Compound	Space group	Case	Functional	Remark	Calculated band gap [eV]	experiment
YBi₂O₄I	P4/mmm	-	HSE06+D3	-	2.4	-
zinc blende ZnS	-	-	HSE06	-	3.4	band gap 3.54 eV (sphalerite, 298 K)
Ba2CaH6	I4/mmm	-	r2SCAN	-	1.7	-
Tb₂Ni₂In	Cmmm	-	r2SCAN	4f levels left out	0.0	-
InAlS₂	P2₁/c	start: r²SCAN	GW (G0W0 from r²SCAN)	-	2.6	-
CdHfO3	R-3	-	HSE06	-	4.6	-
NaBi₅Re₂O₁₆	P1̄	-	r²SCAN+rVV10	-	2.4	-
Dy₄Te₃S₄	C2/m	-	r2SCAN	4f levels left out	1.7	-
AcTc₂C₂	Fddd	-	r2SCAN	-	0.0	-
NaYIn₂Br₆	P2₁/c	-	HSE06	-	3.9	-
SnGeO₃	R3̄	-	HSE06+D3	-	2.6	-
RaZnOSe	Cmcm	-	HSE06	-	2.7	-
Ba2InO3Cl	P4/nmm	-	HSE06	-	3.5	-
Cd₂SCl₂	P3̄m1	-	r²SCAN+rVV10	-	2.4	-
LaRu2SiN	Cmcm	-	PBEsol	-	0.0	-
PbFCl-type BaHCl	-	-	HSE06	-	4.4	-
PbMg(CO₃)₂	R3̄	-	HSE06	-	5.8	-
Ca₃Al₂P₄	C2/c	-	r2SCAN	-	1.6	-
CaCu	Pm3̄m	-	r2SCAN	-	0.0	-
BaGaSnH	P3m1	-	r2SCAN	-	0.6	-
Sr₃Ca₃IrPt₂	P6̄2m	-	BEEF-vdW	-	0.0	-
AgAlGeSe₄	I4̄	-	DD-RSH-CAM with spin-orbit coupling	-	3.0	AgAlGeSe4 (phase not stated): optical gap 2.02 eV (298 K)
CdAl2PoTe3	P1	-	HSE06+D3	-	2.3	-
KLuS₂	R3̄m	-	HSE06	-	3.3	optical gap 4.03 eV (at room temperature, by photoluminescence excitation, on Eu-doped single-crystalline platelets)
Tl₂TiTeO₆	R3	-	HSE06	-	2.1	-
TlAlSi₂P₄	P4̄2m	-	HSE06	-	1.3	-
BiPO4	C2221	-	r2SCAN	-	4.2	BiPO4 (P21/c): band gap 3.87 eV (powder, diffuse reflectance)
NaCuZnS2	P3m1	-	r2SCAN	-	0.6	-
Cs₂AgBiCl₆ double perovskite	Fm3̄m	-	DD-RSH-CAM with spin-orbit coupling	-	3.5	optical gap 2.61 eV (UV-vis absorption)
PbFCl-type YSF	-	-	r2SCAN	-	1.8	-
Pd₃Ag₂S	P4₁32	-	HSE06	-	0.0	Pd3Ag2S (phase not stated): band gap 0 eV (a metal, no gap)
cubic HgF₂	-	-	HSE06	-	2.9	-